Task: estimate the r2SCAN+rVV10 result for C14H6K2O18Tb2 [P-1] (remark: 4f levels left out).
Answer: calculated direct gap Eg^dir 3.48 eV

Q: What does HSE06 hybrid DFT give for C₁₉H₁₇BrO₂ [No. 4]?
A: The calculated direct gap Eg^dir is 4.18 eV and the calculated SOC-corrected band gap is 4.14 eV.

Q: What does HSE06 hybrid DFT give for Cl5 K3 Pd1 [No. 127]?
A: The calculated direct gap Eg^dir is 3.24 eV and the calculated SOC-corrected band gap is 3.14 eV.

Q: What does r2SCAN+rVV10 give for ordered InI₀.₇₅Br₀.₂₅ [No. 13]?
A: The calculated direct gap Eg^dir is 1.33 eV and the calculated SOC-corrected band gap is 1.24 eV.

Task: estimate the HSE06 hybrid DFT result for Ba2HfTe2S2 [I4/mmm].
Answer: calculated direct gap Eg^dir 0.81 eV, calculated SOC-corrected band gap 0.56 eV and calculated lowest direct bandgap including spin-orbit interaction 0.56 eV

Task: estimate the HSE06 hybrid DFT result for Br6 Hg1 Np1 Pb1 [No. 163].
Answer: calculated direct gap Eg^dir 1.17 eV

Q: What does HSE06 hybrid DFT give for titanyl fluoride (TiOF₂) [No. 20]?
A: The calculated direct gap Eg^dir is 5.04 eV and the calculated SOC-corrected band gap is 5.04 eV.
As measured, TiOF2 (cubic, Pm-3m) has a band gap of 2.97 eV (powder, UV-Vis diffuse reflectance).

Task: estimate the HSE06 hybrid DFT result for SrNbSbO6 [P-31c].
Answer: calculated direct gap Eg^dir 4.53 eV, calculated SOC-corrected band gap 4.43 eV and calculated lowest direct bandgap including spin-orbit interaction 4.51 eV

Q: What does HSE06 hybrid DFT give for Ac2 N4 Pa1 [No. 55]?
A: The calculated direct gap Eg^dir is 0.45 eV.

Task: estimate the HSE06 hybrid DFT result for CoTaSe4 [Pmn21].
Answer: calculated direct gap Eg^dir 0.11 eV and calculated SOC-corrected band gap 0.00 eV

Q: What does HSE06 hybrid DFT give for Cs₂Zn(SO₄)₂·6H₂O [No. 14]?
A: The calculated direct gap Eg^dir is 6.76 eV and the calculated SOC-corrected band gap is 6.76 eV.

Task: estimate the HSE06 hybrid DFT result for Cl5 Hg1 Mo1 [No. 2].
Answer: calculated direct gap Eg^dir 3.32 eV